formula; symmetry; method; result; measured
C6H12MnN8O4; P-1, triclinic; r2SCAN+rVV10; max. atomic-sphere spin moment m_s 4.08 Bohr magnetons; -
WVMg2O6; P21/c, monoclinic; r2SCAN+U; "max. atomic-sphere spin moment m_s 1.53 Bohr magnetons; avg. spin splitting (VBM − 1 eV to VBM) 0.050 eV; avg. spin splitting (CBM to CBM + 1 eV) 0.077 eV; energy difference E_non-AM − E_AM between the most stable non-altermagnetic and altermagnetic orders 9.5 meV per magnetic atom"; -
ZnV2Ti3; P4/mmm, tetragonal; r2SCAN; max. atomic-sphere spin moment m_s 2.12 Bohr magnetons; -
Pt8PdRu2; C2/m, monoclinic; r2SCAN; max. atomic-sphere spin moment m_s 0.65 Bohr magnetons; -
UHgKBr6; P-31c, trigonal; r2SCAN+U; max. atomic-sphere spin moment m_s 1.36 Bohr magnetons; -
PdCm2O4; Cmce, orthorhombic; r2SCAN; "max. atomic-sphere spin moment m_s 6.30 Bohr magnetons; energy difference E_non-AM − E_AM between the most stable non-altermagnetic and altermagnetic orders -9.2 meV per magnetic atom"; -
FeAgCaF6; P42nm, tetragonal; r2SCAN+U; "max. atomic-sphere spin moment m_s 4.09 Bohr magnetons; energy difference E_non-AM − E_AM between the most stable non-altermagnetic and altermagnetic orders -0.9 meV per magnetic atom"; -
PuBiK2O6; Fm-3m, cubic; r2SCAN+U; max. atomic-sphere spin moment m_s 1.45 Bohr magnetons; -
Nb2TeS3; Pm, monoclinic; r2SCAN+rVV10; max. atomic-sphere spin moment m_s 0.44 Bohr magnetons; -
NiCuPbF6; C2/c, monoclinic; r2SCAN+U; max. atomic-sphere spin moment m_s 1.75 Bohr magnetons; -
In2MgSc3; C2/m, monoclinic; r2SCAN; max. atomic-sphere spin moment m_s 0.27 Bohr magnetons; -
Sn4Ti6Hf; R-3m, rhombohedral; r2SCAN; max. atomic-sphere spin moment m_s 0.70 Bohr magnetons; -
hexagonal Al3Pu; P63/mmc, hexagonal; r2SCAN; "max. atomic-sphere spin moment m_s 4.94 Bohr magnetons; energy difference E_non-AM − E_AM between the most stable non-altermagnetic and altermagnetic orders -103 meV per magnetic atom"; -
TiCoS2; Pnma, orthorhombic; r2SCAN; "max. atomic-sphere spin moment m_s 1.21 Bohr magnetons; energy difference E_non-AM − E_AM between the most stable non-altermagnetic and altermagnetic orders -16 meV per magnetic atom"; -
Sc3Zr3MnAs2; P-62m; r2SCAN; max. atomic-sphere spin moment m_s 2.73 Bohr magnetons; -
NiV2O10P2; P21/c, monoclinic; r2SCAN+U; "max. atomic-sphere spin moment m_s 1.70 Bohr magnetons; energy difference E_non-AM − E_AM between the most stable non-altermagnetic and altermagnetic orders -2.9 meV per magnetic atom"; -
Bi2Co3Se2; C2/m, monoclinic; r2SCAN+rVV10; max. atomic-sphere spin moment m_s 1.32 Bohr magnetons; -
AgCoZr2; P4/mmm, tetragonal; r2SCAN; max. atomic-sphere spin moment m_s 1.58 Bohr magnetons; -
pyrite-type NiS2; Pa-3; r2SCAN; "max. atomic-sphere spin moment m_s 1.31 Bohr magnetons; energy difference E_non-AM − E_AM between the most stable non-altermagnetic and altermagnetic orders -13 meV per magnetic atom"; ordered moment 1.205 μB (for Ni, 1.5 K, time-of-flight neutron powder diffraction)
UHBr2; R3m, rhombohedral; r2SCAN+rVV10; max. atomic-sphere spin moment m_s 2.31 Bohr magnetons; -
TaCrTe4; C2/m, monoclinic; r2SCAN+rVV10; max. atomic-sphere spin moment m_s 3.00 Bohr magnetons; -
CrK4Cl6; P4/mnc, tetragonal; r2SCAN+U+rVV10; "max. atomic-sphere spin moment m_s 3.44 Bohr magnetons; avg. spin splitting (VBM − 1 eV to VBM) 0.000 eV; avg. spin splitting (CBM to CBM + 1 eV) 0.00 eV; energy difference E_non-AM − E_AM between the most stable non-altermagnetic and altermagnetic orders -0.2 meV per magnetic atom"; -
TcLiRbBr6; P-31c, trigonal; r2SCAN+rVV10; max. atomic-sphere spin moment m_s 2.19 Bohr magnetons; -
SnCu2F8; C2/m, monoclinic; r2SCAN+U; max. atomic-sphere spin moment m_s 0.81 Bohr magnetons; -